At the HSE06 with spin-orbit coupling level, tetragonal sodium telluride (Na5Te3) (I4/m) shows an excess of the least direct gap over the band gap with spin-orbit coupling in HSE06 of 0.15 eV.
At the r2SCAN+rVV10 level, monoclinic TlAsS2 (P2_1) shows a formation energy of -0.29 eV/atom.
At the r2SCAN+U+rVV10 level, orthorhombic cobalt molybdenum chloride (CoMoCl5) (Cmme) shows a largest atomic moment of 2.58 μB, a magnetisation of 0.00 T and a lead of parallel spins over the best other order of -97 meV per magnetic atom.
At the HSEsol level, TlAlSe2 (I-42d) shows a theoretical least direct gap of 2.77 eV, a density of 5.93 g/cm³ and an energy above competing phases of 54 meV/atom.
At the r²SCAN level, hexagonal YAu2 intermetallic (P6/mmm) shows a shear modulus of 14 GPa and a Young's modulus of 41 GPa.
At the PBE level, rhombohedral silver selenide (Ag2Se) (R32) shows a net magnetic moment of 0.00 μB/atom.
At the PBE level, Ce2PtIn8 (P4/mmm) shows a largest atomic moment of 0.76 μB, a magnetisation of 0.00 T, a size of the spin polarisation at Fermi level of 0.0 % and a lead of parallel spins over the best other order of -2 meV per magnetic atom.
According to r2SCAN+rVV10, trigonal Si2B11O10S7 (P-3) has a density of 2.37 g/cm³.
At the r²SCAN level, tetragonal CaMn2Si2C (P4/mmm) shows a density of 4.21 g/cm³, an energy above competing phases of 133 meV/atom, a cohesive energy of 4.52 eV/atom and a states at Fermi level of 0.44 per eV per atom.
At the r²SCAN level, hexagonal hafnium zirconium antimonide (Hf2Zr3Sb4) (P6_3/mcm) shows a formation energy of -0.68 eV/atom.
At the r²SCAN level, anti-K2NiF4-type K4OBr2 shows a formation energy of -1.65 eV/atom.
According to PBE, trigonal KSb(BF4)F3 (P3) has a volume of 20.7 Å³/atom.
At the an optimally tuned hybrid (PBE-based, with a spin-orbit correction) level, CaHfF6 (Fm-3m) shows a theoretical excess of the least direct gap over the band gap, by the optimally tuned hybrid of 0.00 eV.
At the PBE level, tetragonal VBeAl2 intermetallic (P4/nmm) shows a bulk modulus of 123 GPa.
At the r²SCAN level, triclinic LiAlSi2O6 (P1) shows a formation energy of -3.00 eV/atom. As measured, LiAlSi2O6 (α-spodumene, C2/c) has a formation enthalpy of -3055 kJ/mol.
According to r²SCAN, Li5Sr8In3 (Pm-3m) has a density of 3.16 g/cm³, an energy above competing phases of 19 meV/atom, a cohesive energy of 2.08 eV/atom and a states at Fermi level of 0.70 per eV per atom.
According to r2SCAN+U, NaMnCl4 (P21/c) has a theoretical least direct gap of 1.27 eV.
According to r²SCAN, trigonal lithium vanadium oxide (Li2VO2) (P-3m1) has a volume of 8.6 Å³/atom.
At the r²SCAN level, TlTaB2O6 (Pmn21) shows a volume of 13.9 Å³/atom.
According to r2SCAN+U, monoclinic Co2(PO4)Cl (C2/c) has a volume of 13.1 Å³/atom. In the lab, it shows a volume of 13.02 Å³/atom (diffraction).
According to PBEsol against the same structure, 1T-MnO2 (P-3m1) (compare: structure) has an energy in PBEsol above the lower structure in its try's report of 78 meV per atom.
At the a fit to the RPA's screening (on r2SCAN's bands) level, NaGaTe2 (I4/mcm) shows an inverse range of the screening of 1.12 Å⁻¹.
According to r2SCAN with independent particles and HSE06's gap, at long wavelengths, monoclinic CuPSe4 (C2/c) (gap: HSE06, wavelength: 589, thickness: 500) has a long-wave refractive index by independent particles of 2.73 and a long-wave birefringence by independent particles of 0.726.
According to r²SCAN, monoclinic CsSbS2 (C2/c) has a density of 3.56 g/cm³, an energy above competing phases of 10 meV/atom and a cohesive energy of 3.16 eV/atom.